Calculations on SrY2In2 [P4/mbm] with DFT (r2SCAN) yield a volume of 30.1 Å3/atom.
Calculations on C4H7N7O4 [P-1] with r2SCAN+rVV10 yield a volume of 9.1 Å3/atom. Experiment gives it a volume of 9.74 Å³/atom (173 K, diffraction).
Calculations on CsCaCuBr4 [P2_1/m] with r2SCAN+rVV10 yield a volume of 30.9 Å3/atom.
Calculations on Ag2Cu2Cl5 [P2_1/m] with r2SCAN+U+rVV10 yield a volume of 20.8 Å3/atom.
With DFT (r2SCAN), we obtain for VFeCo4Ga2 [R-3m] a volume of 11.7 Å3/atom.
With DFT (r2SCAN), we obtain for SrAu3Ge2 [C2/m] a volume of 21.4 Å3/atom.
Calculations on NiPdTe4 [P2/m] with r2SCAN+rVV10 yield a volume of 23.6 Å3/atom.
Calculations on CuGaSeS [I2_12_12_1] with DFT (r2SCAN) yield a volume of 20.1 Å3/atom.
Calculations on Tl2PbGeS4 [P2_1/c] with r2SCAN+rVV10 yield a volume of 26.3 Å3/atom. In experiments on it, the volume is 26.58 Å³/atom (diffraction).
With DFT (r2SCAN), we obtain for Ta5Nb4Ru [P4/mmm] a volume of 17.5 Å3/atom.
With r2SCAN+rVV10, we obtain for C20H13BrO5 [P-1] a volume of 9.8 Å3/atom.
Calculations on Li4GaRhO6 [C2] with DFT (r2SCAN) yield a volume of 8.8 Å3/atom.